{"compound": "titanium oxide Ti3O", "space_group": "P6_3/mmc", "method": "r²SCAN", "density [g cm⁻³]": 4.93, "decomposition energy (negative if stable) [meV atom⁻¹]": 108, "cohesive energy [eV atom⁻¹]": 5.65, "DOS at the Fermi level [per eV per atom]": 0.62}
{"compound": "Ba3Sb2O", "space_group": "Pbam", "method": "r2SCAN+rVV10", "ΔHf [eV atom⁻¹]": -1.8}
{"compound": "SrGa2O4", "space_group": "Fd-3m", "method": "r²SCAN", "atomic volume [Å3/atom]": 13, "experimental value": "SrGa2O4 (P21/c): volume = 14.42 Å³/atom (diffraction)"}
{"compound": "Be2GeTe4 (201)", "space_group": "P-42c", "method": "r2SCAN+rVV10", "remark": "perhaps lowered by a distortion", "specific surface energy [J/m^2]": 0.6}
{"compound": "intermetallic CaPd2Ga2 (001)", "space_group": "I4/mmm", "method": "PBEsol", "E_vac − EF [eV]": 2.8}
{"compound": "lanthanum nickel hafnium oxide La2NiHfO6", "space_group": "P2_1/c", "method": "r2SCAN+U", "maximum local moment m_max [μB]": 1.71, "volume magnetization μ0M [T]": 0.00, "energy advantage of parallel spin alignment over the best alternative arrangement [meV per magnetic atom]": -3}
{"compound": "Ca3WO6", "space_group": "R3", "method": "r2SCAN+U", "bulk modulus B [GPa]": 119}
{"compound": "cesium nickel silicide CsNi8Si8", "space_group": "P4/m", "method": "r²SCAN", "ΔHf [eV atom⁻¹]": -0.2}